First-principles data

r2SCAN shifted to the HSE06 gap gives Rb2CuZnF6 [I4/mmm] a zero-frequency electronic refractive index of 1.51, an ion-clamped dielectric constant of 2.29, a 589 nm refractive index of 1.53, an optical birefringence (λ → ∞) of 0.043, a birefringence (λ = 589 nm) of 0.049 and a Vd of 63.

r2SCAN predicts that Ti6GeSb2 [P-62m, hexagonal] has an average Ti Bader charge of 1.01 e, an average Ge Bader charge of -2.28 e and an average Sb Bader charge of -1.89 e.

r2SCAN predicts that SrNi2Al [P63/mmc, hexagonal] has a density of states at the Fermi level of 0.57 per eV per atom.

HSE06 gives Ba3Zn2In2Sn4 [P-3m1, trigonal] a calculated energy band gap of 0.00 eV.

r2SCAN+rVV10 predicts that Rb3Tl2Br5 [C2/m] has an EFG tensor eigenvalue Vzz for Tl of 0.93 ×10²¹ V/m² and a Tl quadrupolar asymmetry parameter ηQ of 0.49.

r2SCAN+rVV10 predicts that RbEuBi [P4/nmm, tetragonal] has an effective hole mass parallel to the ab plane of 33 m0.

Measurements on C2H8BrN (C2/c) find a volume of 10.53 Å³/atom (diffraction). r2SCAN+rVV10 predicts that C2H8BrN [C2/c, monoclinic] has an average volume per atom of 10.1 Å3/atom.

r2SCAN+rVV10 predicts that C13H10NO2P [C2, monoclinic] has an occupation n_2p per C atom of 2.8, a normalized first moment of the occupied C 2p projected density of states about the VBM of -4.03 eV, an occupation n_1s per H atom of 0.7, a normalized first moment of the occupied H 1s projected density of states about the VBM of -5.19 eV, an occupation n_3p per P atom of 1.7 and a normalized first moment of the occupied P 3p projected density of states about the VBM of -5.39 eV.

r2SCAN predicts that SrAg2V4O12 [P4/nbm, tetragonal] has a Pugh ratio (K/G) of 2.68, a speed of sound (longitudinal) of 4.61 km s⁻¹, a transverse acoustic velocity of 2.30 km s⁻¹, an average sound velocity of 2.58 km s⁻¹, a Debye temperature of 315 K and a minimum lattice thermal conductivity κ_min of 0.86 W m⁻¹ K⁻¹.

HSE06 predicts that ZnB2O4 [C2/c] has a calculated smallest direct gap of 6.80 eV and a bandgap calculated with spin–orbit coupling (SOC) of 6.54 eV.

HSE06 gives Fe3TiO6 [P1] a maximum absolute local magnetic moment on Fe (atomic-sphere integration) of 3.95 Bohr magnetons.

r2SCAN gives Ag2CuMgF6 [P21/c, monoclinic] an E_above_hull of 20 meV per atom, an E_coh of 3.82 eV per atom and a D_calc of 5.72 g cm⁻³.

r2SCAN+U gives Cs2NiPuO6 [C2/m, monoclinic] an average volume per atom of 19.3 Å3/atom.

r2SCAN gives CoInUS3 [Cmcm, orthorhombic] an average volume per atom of 23.6 Å3/atom.

r2SCAN predicts that Y6AlS4 [Cmcm, orthorhombic] has an ε2^inter(0.5 eV) of 61, an ε2^inter(0.75 eV) of 39, an ε2^inter(1 eV) of 29, an ε2^inter(1.25 eV) of 23, an ε2^inter(1.5 eV) of 16 and an ε2^inter(2 eV) of 10.

r2SCAN predicts that the 193Ir Mössbauer spectrum of SrIrGa4 [Pmma, orthorhombic] has an Ir isomer shift δ (vs. Ir metal) of 0.20 mm/s.